Calculated properties

## Nb8Cr2Sn3Si3 (space group Fmm2)
DFT-PBE results
formation energy per atom: -0.3 eV/atom

## PtAu (space group R-3m)
DFT-PBE results
formation energy per atom: 0.1 eV/atom

## W3MoSe4Te4 (space group Cm)
PBE+D3(BJ) results
cell volume per atom: 22 Å³ per atom

## W₃MoS₆Se₂ (space group Imm2), -1% (010) biaxial strain
DFT (LDA) results
cell volume per atom: 17 Å³ per atom

## AgLi7O4 (space group P2/m)
DFT-PBE results
calculated direct band gap: 2.608 eV

## hexagonal close-packed W
DFT-PBEsol results
cell volume per atom: 16 Å³ per atom
expt.: W (Im-3m): volume 15.85 Å³/atom (298 K, diffraction)

## KSn₄P₃O₁₂ (space group R3c)
DFT-PBE results
unit-cell parameter a: 10.10 Å
cell length c: 25.21 Å
crystal density: 3.578 g cm⁻³
nearest-neighbor distance averaged over all atoms: 1.737 Å
shortest O nearest-neighbour distance: 1.551 Å
maximum first-shell O–neighbour separation r_max: 1.560 Å
expt.: a = 9.712, c = 24.363 Å (X-ray diffraction), density 3.999 g/cm³ (X-ray density, X-ray diffraction)

## SrGa₂TiO₆ (space group R32)
AM05 results
remark: doubtful
directionally averaged hole effective mass (harmonic mean): 1.885 m_0